Simulation summary

At the GGA-PBEsol level, ordered Ge0.5Si0.5C in P3m1, #156 shows an atomic volume of 11.1 A^3/atom.

At the PBE+D3(BJ) level, AuCu3Sn4 in C2, #5 shows an average DOS within approximately ±0.4 eV of the Fermi level of 0.336 states/eV per atom.

According to GGA-PBE, ordered Ge0.875Si0.125 in Cmm2, #35 (biaxial ε_∥ = +1%, (001) plane) has an E_strained − E_unstrained of 2.089 meV/atom and a mean in-plane stress σ_∥ (positive = tensile) of 1.361 GPa.

According to GGA-PBEsol, Ga6AlP3As4 in R3m, #160 has an average electron effective mass of 0.15 m_e.

At the GFN1-xTB (tight binding) level, CaF2-type CoSi2 (under uniaxial strain of +3% in the [111] direction, other dimensions fixed) shows a softest optical mode frequency at q = 0 (negative if unstable) of 272.9 cm-1.

According to GGA-PBE, BaGe in P63/mmc, #194 (starting model isostructural with NiAs) has an atomic volume of 38.1 A^3/atom. In the lab, BaGe (Cmcm) shows a volume of 32.45 Å³/atom (diffraction).

According to LAK, ordered Ta2.5Nb0.5Sb in P-4m2, #115 (+2% equibiaxial strain in (001), other strain components zero) has an average DOS within approximately ±0.2 eV of the Fermi level of 0.360 states/eV per atom, an E_strained − E_unstrained of 20.81 meV/atom and a mean in-plane stress σ_∥ (positive = tensile) of 8.304 GPa.

According to PBE+U, FeZnSi2O6 in C2/c, #15 has an atomic volume of 11.7 A^3/atom.

According to r2SCAN meta-GGA, In2GaSb3 in P3m1, #156 (remark: doubtful: it includes the strain energy of another functional's geometry) has a formation energy per atom of -0.22 eV/atom.

According to Vashishta (force field), 6H-SiC (biaxial ε_∥ = +1.6%, (0001) plane) has an atomic volume of 10.5 A^3/atom. In experiments on unstrained SiC (6-layer polytype, P63mc), the volume is 10.36 Å³/atom (diffraction).

At the DFT-LDA level, Mn6GaSn in P-6m2 (remark: not the ground state) shows a net magnetic moment μ of 1.01 μ_B/atom.

At the DFT-LDA level, InBP2 in P3m1, #156 (under uniaxial strain of +3% in the [0001] direction, other dimensions fixed) shows an average DOS within approximately ±0.2 eV of the Fermi level of 0.147 states/eV per atom.

According to r2SCAN meta-GGA, In4GaBP6 in Cm, #8 has a formation energy per atom of -0.22 eV/atom.

According to SevenNet-l3i5 (machine-learned potential), RhCu2Al2 in R3m, #160 has a bulk modulus B_0 of 148 GPa.

According to PBE+D3(BJ), TiZrSe2Te2 in Pm, #6 (constrained to the TiPtSe2Te2 lattice) (remark: doubtful) has an average DOS within approximately ±0.2 eV of the Fermi level of 0.358 states/eV per atom.

At the GGA-PBE level, In3Ga3WO12 in R3, #146 (biaxial ε_∥ = +1%, (0001) plane) shows an E_strained − E_unstrained of 0.885 meV/atom and a mean in-plane stress σ_∥ (positive = tensile) of 1.410 GPa.